First-principles data

| Crystal | Symmetry | System | Method | Remark | Result | experimental value |
|---|---|---|---|---|---|---|
| MgRu6P4 | P-6m2 | - | r2SCAN+rVV10 | - | volume per atom 13.5 Å3/atom | - |
| Y2Os3Be | P63/mmc | - | r²SCAN | - | formation energy -0.26 eV per atom | - |
| As2 Be1 K4 | R-3m, rhombohedral | - | r²SCAN | - | volume per atom 34.3 Å3/atom | volume = 34.33 Å³/atom (diffraction) |
| Lu4 Re1 Te2 | I4/mcm, tetragonal | - | r2SCAN+rVV10 | - | maximum plasma energy ħω_p 3.94 eV; ωp,max/ωp,mid 4.5 | - |
| Au1 Cu1 S1 | Cmme, orthorhombic | - | HSE | - | calculated bandgap energy 0.44 eV | - |
| F6 Pb1 Rb2 | P63mc, hexagonal | - | r²SCAN | - | formation energy -2.62 eV per atom | - |
| Ca1 F6 U1 | Amm2, orthorhombic | - | r2SCAN+U | the magnetic order is undecided | magnetic moment per atom 0.25 μB/atom | - |
| Ag2 Mg1 Pb1 Se4 | I-4, tetragonal | - | r2SCAN+rVV10 | - | calculated bandgap energy 0.00 eV | - |
| Au1 Lu1 Pd2 | P4/mmm, tetragonal | - | r²SCAN | - | electrical resistivity of a square nanowire 8 nm wide at 300 K (r2SCAN) 23.5 μΩ-cm | - |
| Ag1 I2 La1 O1 | P4/nmm, tetragonal | temperature: 300 | Boltzmann equation in PET-MAD, on a structure that the potential relaxed and DFT didn't | - | mean phonon thermal conductivity κph at 300 K from the Peierls-Boltzmann equation with a learned interatomic potential 1.27 W/(m·K); maximum directional lattice thermal conductivity κ_lat at T = 300 K (BTE with MLIP force constants) 1.80 W/(m·K); κL,avg (300 K, isotopically pure, BTE, MLIP) 1.27 W/(m·K); avg. phonon linewidth/frequency (300 K, BTE, ML potential) 7.9 %; wave-like tunneling fraction of κL at 300 K from the Boltzmann transport equation with a machine learning potential 6 %; four-phonon scattering rate normalized to the total rate for heat-carrying phonons at 300 K (BTE with MLP force constants) 14 % | - |
| Ag1 Cs3 O1 | P63/mmc, hexagonal | element: Ag | PBEsol, harmonic | - | lowest Γ-point optical phonon frequency (PBEsol, negative if imaginary) 21 cm⁻¹; GGA-PBEsol frequency of the top Gamma-point phonon excluding the LO shift 311 cm⁻¹; lowest phonon frequency at cell-doubling q-points (PBEsol, negative if imaginary) 9 cm⁻¹; most negative phonon frequency (PBEsol, 0 if no imaginary modes) 0 cm⁻¹; maximum phonon frequency (PBEsol) 311 cm⁻¹; mean vibrational frequency calculated with the PBEsol functional 84 cm⁻¹ | - |
| CsOH | P3m1 | - | r²SCAN | - | magnetic moment per atom 0.00 μB/atom | - |